Computed values

Task: estimate the PBEsol result for EuGeN2 (P3m1) (+2% biaxial strain in the (0001) plane, other dimensions held).
Answer: total magnetic moment per atom 1.7 μB per atom

Task: estimate the r2SCAN result for LiAgF4 (P2_1/c) (uniaxially strained by +4.5% along [100], zero transverse strain) (remark: doubtful).
Answer: hole eff. mass (directional harmonic avg.) 5.070 m_0

Q: What does PBEsol give for NaCoZr2F11 (C2/m) (uniaxially strained by +2% along [010], zero transverse strain) (remark: doubtful)?
A: The calculated band gap is 0.0 eV.

Q: What does WC give for Sr2HfTiO6 (P4mm) (remark: doubtful: it includes the strain energy of another functional's geometry)?
A: The relative total energy (P4/mmm phase taken as zero) is -0.57 meV per atom.

Task: estimate the PET-OMAD-S (machine-learned potential) result for TiNbN2 (P4/mmm) (under uniaxial strain of -0.5% in the [001] direction).
Answer: average volume per atom 10 A^3/atom

Q: What does LDA+U give for Pb2ZrTiO6 (PZT 50/50) (Pmm2) (biaxially strained by +1% in the (010) plane)?
A: The average volume per atom is 13 A^3/atom.

Task: estimate the MACE-MPA-0 (machine-learned potential) result for ZrTiFe2H2 (Amm2).
Answer: average volume per atom 10 A^3/atom

Q: What does PBE give for YIn2N3 (P-3m1) (at the lattice parameters of YSc2N3)?
A: The lowest optical phonon frequency at Γ (imaginary shown as negative) is 108.2 cm⁻¹.

Q: What does PBE give for spinel MgRh2O4?
A: The G_Hill is 49.01 GPa, the Young's modulus (Voigt–Reuss–Hill average) is 133.8 GPa, the elastic constant C11 is 211.8 GPa, the elastic constant C12 is 141.2 GPa and the elastic constant C44 is 61.11 GPa.

Q: What does PBE give for KLiTa2O6 (R32) (remark: without LO-TO splitting)?
A: The maximum zone-center phonon frequency (no LO-TO splitting) is 903 cm⁻¹.

Task: estimate the r2SCAN+D4 result for w-BN (P63mc) (remark: without LO-TO splitting).
Answer: maximum zone-center phonon frequency (no LO-TO splitting) 1150 cm⁻¹
Measurements on BN (hexagonal, AA' stacking, P63/mmc) find a highest zone-centre phonon of 1366 cm⁻¹ (Raman spectroscopy).

Task: estimate the PBE0@PBE result for wurtzite zinc(II) sulfide (P6_3mc) (wurtzite input cell).
Answer: calculated band gap 4.2 eV
In the lab, ZnS (P63mc) shows a band gap of 3.91 eV (2H, 2 K, gap at Gamma).

Task: estimate the PBE result for ScAsO4 (I-4) (remark: doubtful).
Answer: CBM effective mass 1.15 m_0

Q: What does SevenNet-0+D3(BJ) (machine-learned potential) give for Rb2K3Cl5 (C2/m) (biaxially strained by +1% in the (001) plane)?
A: The average volume per atom is 28 A^3/atom.

Q: What does rev-vdW-DF2 give for GeSe (germanium monoselenide) (Ibam)?
A: The average volume per atom is 24 A^3/atom.
Measurements on GeSe (Pnma) find a volume of 22.91 Å³/atom (diffraction).

Q: What does PBEsol give for HgZn3Te4 (Amm2) (-3% uniaxial strain along [010])?
A: The average volume per atom is 29 A^3/atom.

Q: What does MACE-MPA-0 (machine-learned potential) give for In3GaS6 (R3)?
A: The bulk modulus K is 77 GPa.

Task: estimate the PBE result for Ge4SSeTe2 (C2/m) (remark: doubtful: the gap is so narrow that the bands may be inverted).
Answer: hole eff. mass (directional harmonic avg.) 0.043 m_0

Q: What does PBEsol give for Fe2PtNi5 (Cmmm)?
A: The average volume per atom is 11 A^3/atom.

Task: estimate the revPBE result for IrPdNi2Si4 (Pm).
Answer: calculated band gap 0.0 eV

Task: estimate the r2SCAN result for TiTa2NbO8 (Cmmm).
Answer: calculated band gap 0.0 eV

Task: estimate the PBEsol result for SnSi2C3 (Imm2) (remark: doubtful).
Answer: hole eff. mass (directional harmonic avg.) 0.524 m_0

Task: estimate the PBE0 result for In2AlSb3 (P3m1) (under uniaxial strain of -1% in the [11-20] direction).
Answer: calculated band gap 1.7 eV

Task: estimate the PBE result for Ga2AlN3 (Imm2).
Answer: volumetric mass density 5.068 g cm⁻³, average nearest-neighbor distance 1.924 Å, lattice parameter along the a axis 3.183 Å, b lattice parameter 9.548 Å, c-axis length 4.495 Å and N-site bond length averaged over the 4 nearest neighbours 1.949 Å